{"compound": "AuSi₄Sb₂", "space_group": "C2/m", "system": "ε_biax = -1% in the (001) plane", "method": "DFT-LDA", "D(E) averaged from about 0.2 eV below to about 0.2 eV above EF [states/eV per atom]": 0.316, "E_strained − E_unstrained [meV/atom]": 2.245, "average in-plane normal stress (+ tensile, − compressive) [GPa]": -1.789}
{"compound": "As₃SeS₂Cl₃", "space_group": "P1", "system": "ordering with P1 symmetry, 40% of pairs unlike", "method": "HISS", "remark": "doubtful: it includes the strain energy of another functional's geometry", "relative energy vs. R3 ordering [meV/atom]": 72.35}
{"compound": "CH₄N₂O", "space_group": "Pnma", "system": "2 GPa", "method": "M06-HF", "theoretical direct gap Eg,dir [eV]": 12.89}
{"compound": "V₂FeCo₃", "space_group": "C2", "system": "ε_biax = +3% in the (001) plane", "method": "GGA-PBEsol", "unit cell dimension a [Å]": 4.416, "length of lattice vector b [Å]": 7.822, "c-axis lattice parameter [Å]": 4.196, "theoretical density [g/cm3]": 8.120, "mean nearest-neighbor separation [Å]": 2.427, "min. Co–1NN distance [Å]": 2.405}
{"compound": "MgZn₂O₃", "space_group": "I4̄m2", "method": "GGA-PBEsol", "mean atomic volume [Å³/atom]": 11.8}
{"compound": "In₃Ga₂BP₆", "space_group": "P3m1", "system": "fixed In₃Ga₂BAs₆ cell", "method": "HSE", "theoretical bandgap [eV]": 0.43}
{"compound": "BeCd5S4Te2", "space_group": "P3m1", "method": "BEEF-vdW", "bulk elastic modulus [GPa]": 46}
{"compound": "La₂Sb", "space_group": "I4/mmm", "experimental value": "band gap = 0 eV (a metal, no gap)", "method": "SCAN", "theoretical bandgap [eV]": 0.00}
{"compound": "KCoO₂", "space_group": "P6₃/mmc", "experimental value": "KCoO2 (tetragonal, P4/nmm): density = 3.65 g/cm³ (powder, directly measured, not X-ray density)", "method": "GGA-PBEsol", "theoretical density [g/cm3]": 4.978, "mean nearest-neighbor separation [Å]": 2.102, "unit cell dimension a [Å]": 2.966, "c-axis lattice parameter [Å]": 11.39, "average K-site bond length (6 nearest neighbors) [Å]": 2.578}
{"compound": "C₂₆H₁₆O₂", "space_group": "P2₁/c", "method": "r2SCAN+D4", "theoretical direct gap Eg,dir [eV]": 2.006}
{"compound": "SrLaRu₂Ge₂", "space_group": "P4mm", "system": "[100]–[001] shear strain: +2.25%", "method": "r²SCAN", "D(E) averaged from about 0.2 eV below to about 0.2 eV above EF [states/eV per atom]": 0.691, "E_strained − E_unstrained [meV/atom]": 0.895, "σ_shear [GPa]": 0.553}
{"compound": "HgZn3Se3Te", "space_group": "P3m1", "method": "GGA-PBEsol", "lowest zone-center optical phonon frequency (negative if imaginary) [1/cm]": 19.47}
{"compound": "Hf4C2AsS", "space_group": "P-6m2", "system": "-1% uniaxial strain along [0001]", "method": "r²SCAN", "mean ε_trans [%]": 0.287}
{"compound": "Ga₄Al₃NAs₆", "space_group": "R3m", "method": "MACE-MPA-0 (machine-learned potential)", "heat of formation [eV atom⁻¹]": -0.34}
{"compound": "zirconium molybdate", "space_group": "C2/m", "system": "uniaxial ε_[001] = +1.6%, ε⊥ = 0", "method": "rev-vdW-DF2", "directionally averaged hole effective mass (harmonic mean) [m₀]": 2.447, "E_strained − E_unstrained [meV/atom]": -0.131, "uniaxial tensile stress (negative in compression) [GPa]": 0.217}
{"compound": "BaHgZn₂", "space_group": "R3m", "system": "fixed BaMgZn₂ cell", "method": "HSE", "theoretical bandgap [eV]": 0.00}
{"compound": "Ag₂HgSiS₃Se", "space_group": "Cm", "method": "M11", "theoretical direct gap Eg,dir [eV]": 5.880}
{"compound": "MnV₅Cr₂", "space_group": "I4/mmm", "system": "fixed TiV₅Cr₂ cell", "method": "r²SCAN", "remark": "doubtful", "D(E) averaged from about 0.2 eV below to about 0.2 eV above EF [states/eV per atom]": 1.148, "spin polarisation of the electronic states near the Fermi level [%]": -10.69, "maximum atom-resolved spin moment [Bohr magnetons]": 2.148}
{"compound": "ZrSn₂PtSe₈", "space_group": "P2/m", "system": "3 GPa", "method": "HSE06+D3", "theoretical direct gap Eg,dir [eV]": 0.997}
{"compound": "LaYbH₂O₄", "space_group": "Pm", "method": "HSE", "unit cell dimension a [Å]": 4.330, "length of lattice vector b [Å]": 3.722, "c-axis lattice parameter [Å]": 6.147, "theoretical density [g/cm3]": 6.681, "mean nearest-neighbor separation [Å]": 1.622, "cell angle beta (conventional cell) [deg]": 108.5}
{"compound": "B2 CoFe", "space_group": "Pm3̄m", "system": "under uniaxial strain of -0.8% in the [001] direction", "experimental value": "unstrained CoFe (Pm-3m): saturation moment per atom = 2.4 μB (nearly complete atomic order)", "method": "WC", "magnetic moment per atom [μB/atom]": 2.22}
{"compound": "MgSnBi2", "space_group": "Pmmn", "method": "GGA-PBEsol", "theoretical bandgap [eV]": 0.00}
{"compound": "SbAs₃S₄Te₂", "space_group": "Cm", "method": "M08-HX", "theoretical direct gap Eg,dir [eV]": 3.232}
{"compound": "gamma-yttrium disilicate", "experimental value": "Y2Si2O7 (phase not stated): refractive index = 1.731 (at 589 nm, least principal value)", "method": "HSE06+BSE", "n(589 nm) with excitonic effects": 1.783}
{"compound": "TiZrAl4", "space_group": "F-43m", "method": "PET-OMAD-S (machine-learned potential)", "lowest zone-center optical phonon frequency (negative if imaginary) [1/cm]": 135.2}
{"compound": "C₁₀H₈N₂S₂", "space_group": "P2₁/c", "system": "3 GPa", "experimental value": "C10H8N2S2 (P21/c) at ambient pressure: volume = 10.94 Å³/atom (153 K, diffraction)", "method": "rVV10", "mean atomic volume [Å³/atom]": 9.2}
{"compound": "Tl₂SeCl₄Br₂", "space_group": "I4/mmm", "system": "ε_biax = +1.5% in the (001) plane", "method": "DFT-LDA", "electron band mass [m₀]": 0.55}
{"compound": "ordered Ta₀.₅Nb₀.₅Se₄", "space_group": "P422", "method": "r²SCAN", "mean atomic volume [Å³/atom]": 22.9}
{"compound": "Sr2CuPd3P4", "space_group": "P-4m2", "system": "-3% biaxial strain in the (001) plane", "method": "PBEsol+DMFT", "largest screened d-shell local moment in the paramagnetic phase [Bohr magnetons]": 0.025, "largest instantaneous d-shell magnetic moment [Bohr magnetons]": 0.782, "m*/m_band": 1.016}
{"compound": "PbZrN₂", "space_group": "R3̄m", "method": "HISS", "mean atomic volume [Å³/atom]": 14.5}
{"compound": "CSe2", "space_group": "P-3m1", "method": "HSE", "remark": "doubtful: it includes the strain energy of another functional's geometry", "heat of formation [eV atom⁻¹]": 1.60}
{"compound": "ZrCoGe2", "space_group": "P4/nmm", "method": "MACE-MPA-0 (machine-learned potential)", "mean atomic volume [Å³/atom]": 16.2}